{"compound": "fluorite calcium fluoride", "method": "PBE0", "frequency of the highest optical mode at Γ with LO–TO splitting [cm-1]": 469, "ωLO(q → 0) [cm-1]": 469, "experiment": "zone-centre LO phonon 472 cm⁻¹ (fluorite, 80 K)"}
{"compound": "parascandolaite (potassium magnesium fluoride)", "method": "vdW-DF3-opt2", "cell volume per atom [Å3/atom]": 12.8, "experiment": "volume 12.67 Å³/atom (diffraction)"}
{"compound": "monoclinic zinc tungstate", "method": "B3LYP", "formation energy per atom [eV/atom]": -2.12, "experiment": "formation enthalpy -293 kcal/mol (298 K)"}
{"compound": "Ca3Al2Si3O12", "space_group": "Ia-3d", "method": "HSEsol", "unit-cell edge length a [Å]": 11.764, "experiment": "a = 11.847 Å (293 K, diffraction)"}
{"compound": "wolframite-type MgWO4", "space_group": "P2/c", "system": "on the r2SCAN structure", "method": "RPA", "formation energy per atom [eV/atom]": -2.59, "experiment": "formation enthalpy -1518.3 kJ/mol (298 K, drop solution calorimetry)"}
{"compound": "beta-gallium(II) sulfide", "space_group": "P6₃/mmc, #194", "method": "LDA", "formation energy per atom [eV/atom]": -0.67, "experiment": "formation enthalpy -209.3 kJ/mol (298 K)"}
{"compound": "monoclinic lithium carbonate", "method": "HSE06+D3", "ε_inf": 2.31}
{"compound": "rock-salt lanthanum monosulfide", "method": "HSE06+D3", "formation energy per atom [eV/atom]": -2.49, "experiment": "formation enthalpy -456 kJ/mol (298 K)"}
{"compound": "B1 hafnium nitride", "method": "rev-vdW-DF2", "bulk modulus B0 [GPa]": 283, "experiment": "bulk modulus 260 GPa"}
{"compound": "reedmergnerite (BNaO₈Si₃)", "method": "revPBE+D3", "unit-cell edge length a [Å]": 6.843, "b-axis lattice constant [Å]": 7.207, "lattice constant c [Å]": 7.461, "α [°]": 115.68, "β [°]": 100.62, "γ [°]": 106.69, "experiment": "a = 7.839, b = 12.373, c = 6.807 Å (triclinic feldspar, B ordered in T1o, single crystal, 300 K, C-1 setting, single-crystal X-ray diffraction, on the paper's own axes)"}
{"compound": "NbSe₃ (niobium triselenide)", "space_group": "P2₁/m, #11", "method": "BEEF-vdW", "formation energy per atom [eV/atom]": -0.64}
{"compound": "cubic nickel chromite", "method": "optB88-vdW", "elastic stiffness c33 [GPa]": 200, "elastic stiffness c44 [GPa]": 60.8, "elastic stiffness c66 [GPa]": 60.8, "experiment": "C44 83.5 GPa (spinel)"}
{"compound": "CsOH", "space_group": "Cmc21", "method": "optB86b-vdW", "theoretical band gap [eV]": 3.94}
{"compound": "xenotime yttrium phosphate", "space_group": "I4₁/amd, #141", "system": "geometry optimized with r2SCAN", "method": "QSGW", "theoretical Eg^dir [eV]": 10.70, "experiment": "optical gap 8.55 eV (powder, 7 K, exciton peak in VUV luminescence excitation spectrum)"}
{"compound": "C15 Cr₂Zr", "method": "LDA", "elastic stiffness c33 [GPa]": 272, "elastic stiffness c44 [GPa]": 54.6, "elastic stiffness c66 [GPa]": 54.6}
{"compound": "B1 potassium iodide", "method": "revTPSS", "isotropic modulus of rigidity [GPa]": 5.64, "tensile modulus (isotropic) [GPa]": 14.3, "ν_iso": 0.266, "elastic stiffness c11 [GPa]": 24.3, "elastic stiffness c12 [GPa]": 3.1, "elastic stiffness c13 [GPa]": 3.1, "experiment": "shear modulus 6.01 GPa (rock salt, single crystal, 298 K, Hill average of single-crystal constants, ultrasonic pulse), Young's modulus 15 GPa (polycrystal, 298 K), Poisson's ratio 0.29 (polycrystal, 298 K), C11 27.1 GPa (ultrasonic pulse technique), C12 4.3 GPa (adiabatic)"}
{"compound": "nickel orthosilicate spinel", "method": "optB86b-vdW", "isotropic modulus of rigidity [GPa]": 90.2, "tensile modulus (isotropic) [GPa]": 237, "ν_iso": 0.314, "elastic stiffness c11 [GPa]": 344, "elastic stiffness c12 [GPa]": 146, "elastic stiffness c13 [GPa]": 146, "experiment": "shear modulus 106 GPa (spinel, single crystal, 298 K), C11 366 GPa (spinel, single crystal, 298 K), C12 155 GPa (single crystal, 293 K, Brillouin spectroscopy); Ni2SiO4 (olivine, Pnma): Poisson's ratio 0.29 (single crystal, 298 K, Hill average of single-crystal constants, Brillouin scattering)"}
{"compound": "SrMgF4", "space_group": "P21", "system": "on the r2SCAN structure", "method": "LC-ωPBE", "theoretical Eg^dir [eV]": 14.80}
{"compound": "BaMnF₄ (barium manganese fluoride)", "space_group": "Cmc2₁, #36", "method": "PBE, Reuss's bound, as under hydrostatic pressure", "bulk modulus B0 [GPa]": 50}
{"compound": "orthorhombic silicon phosphide", "method": "r2SCAN", "cohesion energy [eV/atom]": 4.21}
{"compound": "LiSrAlF₆ (LiSAF)", "space_group": "P3̄1c, #163", "method": "r2SCAN+D4", "cell volume per atom [Å3/atom]": 12.6}
{"compound": "CuSO₄ (copper sulfate)", "space_group": "Pnma, #62", "method": "PBEsol", "theoretical Eg^dir [eV]": 0.51}
{"compound": "RuO₂ (ruthenium dioxide)", "space_group": "Pa3̄, #205", "method": "HSE06", "unit-cell edge length a [Å]": 4.847, "experiment": "a = 4.859 Å (time-of-flight neutron powder diffraction)"}
{"compound": "1T-chromium ditelluride", "method": "rev-vdW-DF2", "magnetic moment per atom [Bohr magnetons per atom]": 0.81, "experiment": "saturation moment per atom 0.5667 μB"}
{"compound": "VOCl (vanadium(III) oxychloride)", "space_group": "Pmmn, #59", "method": "r2SCAN+D3", "theoretical Eg^dir [eV]": 0.94, "experiment": "optical gap 2.1 eV (roughly, at an unstated temperature, by optical absorption, on thin flakes)"}
{"compound": "cubic double perovskite strontium aluminum niobate", "method": "r2SCAN+D4", "theoretical Eg^dir [eV]": 3.51}
{"compound": "gamma titanium aluminide", "method": "HSE06+D3", "cell volume per atom [Å3/atom]": 15.4}
{"compound": "PrH₂ (praseodymium dihydride)", "space_group": "Fm3̄m, #225", "method": "r2SCAN+rVV10", "unit-cell edge length a [Å]": 5.541, "experiment": "a = 5.51 Å (fluorite, 298 K)"}
{"compound": "Nb₂O₁₅Pb₂Se₄", "space_group": "C2/c, #15", "method": "r2SCAN", "cohesion energy [eV/atom]": 4.66}
{"compound": "Na₂Ti₃O₇ (sodium trititanate)", "space_group": "P2₁/m, #11", "method": "MACE-MPA-0 (a learned potential that was trained on PBE), at its own relaxed structure and not DFT's", "cell volume per atom [Å3/atom]": 12.5, "experiment": "volume 12.16 Å³/atom (diffraction)"}
{"compound": "rock-salt LiBr", "space_group": "Fm-3m", "system": "on the r2SCAN structure", "method": "QSGW", "theoretical Eg^dir [eV]": 8.65, "experiment": "band gap 7.95 eV (NaCl structure)"}
{"compound": "cubic barium stannate", "method": "PBE+D3", "compressional wave velocity vp [km/s]": 6.14, "transverse sound velocity vt [km/s]": 3.63, "Debye temp. [K]": 494, "experiment": "longitudinal speed of sound 6373 m/s, or 6.373 km/s (cubic, ceramic, about 95% dense, ultrasonic pulse-echo), transverse speed of sound 3333 m/s (cubic perovskite), Debye temperature 522 K (polycrystal, 95% dense, from elastic constants, ultrasonic pulse-echo sound speeds)"}